DFT results

Calculations on PPtZr (No. 187) with DFT (PBEsol) yield a theoretical density of 10.59 g cm⁻³ and a D(EF) of 0.57 per eV per atom.

Calculations on AsBiCsRh2 (No. 129) with DFT (r2SCAN) yield a magnetic moment of 0.0 μB per atom.

With r2SCAN+rVV10, we obtain for I5La (No. 18) an energy separation to the next band at the valence band maximum of 0.22 eV, a closest approach in energy of the next band to the lowest conduction band in the vicinity of the CBM of 0.91 eV, a smallest energy separation to the next band among states near the valence band maximum of 0.08 eV, a splitting between the spin-up and spin-down conduction band minima of 0.00 eV, an energy separation between the VBM and the opposite-spin valence band edge of 0.00 eV and an average in-plane electron effective mass of 0.78 m₀.

In the lab, InSeI (I41/a) shows a volume of 36.45 Å³/atom (diffraction). With HSE06+D3, we obtain for indium selenoiodide (InSeI) (No. 58) a V/N of 33 Å^3/atom.

Calculations on half-Heusler FeTeTi with r2SCAN, of the electrons alone yield a n of 4.384 and a birefringence of 0.000.

In experiments on RbH (Fm-3m), the cohesive energy is 1.82 eV per atom. In experiments on RbH (rock salt, Fm-3m), the density is 2.6 g/cm³ (direct determination). Calculations on rubidium hydride (RbH) (No. 63) with DFT (r2SCAN) yield a theoretical density of 2.90 g cm⁻³, an energy relative to competing phases of 37 meV/atom and a crystal binding energy relative to isolated atoms of 1.76 eV atom⁻¹.

Calculations on nitrogen trichloride (NCl3) (No. 173) with hybrid DFT (HSE06) yield a calculated smallest direct band-gap energy Eg,dir of 3.68 eV.

Calculations on Cd2LaO6Sb (No. 4) with DFT (r2SCAN) yield a maximum eigenvalue of the hole effective-mass tensor of 24.22 m₀, an energy separation to the next band at the valence band maximum of 0.13 eV, a closest approach in energy of the next band to the lowest conduction band in the vicinity of the CBM of 2.65 eV, a smallest energy separation to the next band among states near the valence band maximum of 0.00 eV, a splitting between the spin-up and spin-down conduction band minima of 0.00 eV and an energy separation between the VBM and the opposite-spin valence band edge of 0.00 eV.

With DFT (PBE), we obtain for GaIrSi (No. 216) (wavelength: 532, thickness: 10) a CIE 1976 a,b chroma of 12, a flat-surface solar absorptance of 32 %, a VLT of a 10 nm film of 41 % and a spectral bandwidth of optical hyperbolicity of 0.00 eV.

With DFT-LDA, we obtain for Sc3RuC4 (Immm) a theoretical density of 5.38 g cm⁻³ and a D(EF) of 0.35 per eV per atom.

With hybrid DFT (HSE06), we obtain for F3InSn (No. 160) a calculated smallest direct band-gap energy Eg,dir of 2.24 eV.

Measurements on NaAlSiO4 (nepheline, P63) find a formation enthalpy of -2092.1 kJ/mol (298.15 K). Calculations on NaAlSiO4 (P63) (no spin) with DFT (r2SCAN) yield a ΔHf of -2.9 eV atom⁻¹.